formula; symmetry; case; theory; remark; result; experimental value
hexagonal Mg3PtAl3Ge2; P-62m, no. 189; Pb substituting for Ge (Pb_Ge), 1 in 6; PBEsol; -; substitution energy E_sub 1.1 eV; -
WCrCo2; P4/mmm; neutral Cr vacancy, 32-atom cell; HSE06; -; DOS within ~0.4 eV of EF 0.529 states/eV per atom; -
MgSc2Al9; P4/mmm; neutral Al-on-Sc antisite, 48-atom cell, from the pure elements; r2SCAN+D3(BJ)-ATM; -; E_form 2.5 eV; -
triclinic WMo3Se3Te5; P1, no. 1; neutral Te monovacancy (V_Te) (site 5 of 5), 24-atom cell; PBEsol+DMFT; -; "maximum dynamically screened moment of a d shell in the paramagnetic state 0.176 μ_B; max. d-shell μ_inst 1.833 μ_B"; -
tetragonal ZrS(100) surface; P4/nmm, no. 129; 16.1 Å film; HSE03; doubtful: it includes the strain energy of another functional's geometry; surface energy σ 1.2 J/m^2; -
2H-CuAlO2; P6_3/mmc, no. 194; Ti substituting for Al (Ti_Al), 1 in 18; r2SCAN+rVV10; -; "total spin moment ms of the cell 1 μ_B; maximum local spin moment 0.725 μ_B"; -
Au; Fm-3m; Ru substituting for Au, 1 in 27; OFR2; -; DOS within ~0.4 eV of EF 0.443 states/eV per atom; -
tetragonal MgZr3N4; I4/mmm, no. 139; -; vdW-DF-cx; doubtful: it includes the strain energy of another functional's geometry; E_form -2.0 eV atom⁻¹; -
LuHOSe; P21/m; (100) surface, 5.1 Å film; HSE06; -; electron affinity (EA) 2.4 eV; -
K2Li2ThS4; C2/m; (010) surface, 6.2 Å film; PBEsol; -; surface energy σ 0.8 J/m^2; -
triclinic Ti2WMoC3; P1, no. 1; Hf substituting for Ti (Hf_Ti) (site 2 of 2), 1 in 8; r2SCAN+rVV10; doubtful: it includes the strain energy of another functional's geometry; substitution energy E_sub 0.2 eV; -
MgZnO2; C222; neutral O vacancy (site 1 of 2), 24-atom cell, from the pure elements; MACE-MPA-0 (machine-learned potential); -; E_form 5.3 eV; -
cubic HfRhCuZn(110) surface; F-43m, no. 216; 4.4 Å film; HSE06; -; E_vac − EF 3.9 eV; -
trigonal CoPt2Ni3; P3m1, no. 156; -; PET-OMat-S (machine-learned potential); without LO-TO splitting; highest Γ-point phonon frequency 273 1/cm; -
monoclinic In5AsSb4(010) surface; Cm, no. 8; 9.1 Å film; r2SCAN; -; E_vac − E_VBM 4.9 eV; -
Sc2MnC2; C2/m; (001) surface, 10.8 Å film; MACE-MPA-0 (machine-learned potential); -; surface energy σ 2.1 J/m^2; -
LaNi2Ga; -; thin (10-10)-oriented layer, about 11 Å thick (on the ordered crystal's own axes); vdW-DF2; -; E_vac − EF 3.1 eV; -
tetragonal Pt12GaPbAl2; I4/mmm, no. 139; -; MACE-MPA-0 (machine-learned potential); -; bulk modulus K 215 GPa; -
trigonal Hf3Ir2CuAl3; P31m, no. 157; Au substituting for Ir (Au_Ir), 1 in 6; HSE06; -; DOS within ~0.4 eV of EF 0.186 states/eV per atom; -
tetragonal ZrTiPt2Pd4; P4/mmm, no. 123; -; HISS; -; calculated Eg 0.0 eV; -
tetragonal FePd2Cu(110) surface; P4/mmm, no. 123; 7.7 Å film; LDA; doubtful: it includes the strain energy of another functional's geometry; surface energy σ 2.1 J/m^2; -
hexagonal IrCo3; P-6m2, no. 187; -; PBEsol; -; E_form 0.1 eV atom⁻¹; -
tetragonal BeTl2SiTe4(100) surface; I-42m, no. 121; 12.5 Å film; r2SCAN+SOC; doubtful: it includes the strain energy of another functional's geometry; surface energy σ 0.2 J/m^2; -
hexagonal Zr6RuIn2; P-62m, no. 189; -; WC; -; DOS within ~0.4 eV of EF 1.141 states/eV per atom; -
rhombohedral Y8CTe4Se3; R-3m, no. 166; -; HSE12s; -; DOS within ~0.4 eV of EF 0.312 states/eV per atom; -
Pd2AuAg2In2; C2/m; -; MACE-MPA-0 (machine-learned potential); -; volume per atom 18 Å3/atom; -
tetragonal Cu2Al(001) surface; I4_1/amd, no. 141; 5.6 Å film; PBEsol; -; DOS within ~0.2 eV of EF 0.428 states/eV per atom; -
orthorhombic NaCdVO4; Cmcm, no. 63; P substituting for O (P_O) (2-fold site), 1 in 16; HSE06; -; substitution energy E_sub 5.2 eV; -
hexagonal GaAl2C; P6_3/mmc, no. 194; Si substituting for Ga (Si_Ga), 25% Si; r2SCAN; -; DOS within ~0.4 eV of EF 0.191 states/eV per atom; -
tetragonal Hf5Ru4In(101) surface; P4/mmm, no. 123; 9.4 Å film; MS-PBEl; -; E_vac − EF 3.6 eV; -
Mn₃AgN; P-4m2, #115; neutral nitrogen on the silver site, 30 atoms per supercell; r2SCAN; -; "DOS within ~0.4 eV of EF 0.470 states/eV per atom; total spin moment ms of the cell 0.071 μ_B; maximum local spin moment 3.587 μ_B"; -
orthorhombic CdP2; Pna2_1, no. 33; -; r2SCAN; -; "unit cell dimension a 9.936 Å; lattice parameter b 5.432 Å; cell length c 5.200 Å"; a = 9.9, b = 5.408, c = 5.171 Å (diffraction, on the paper's own axes)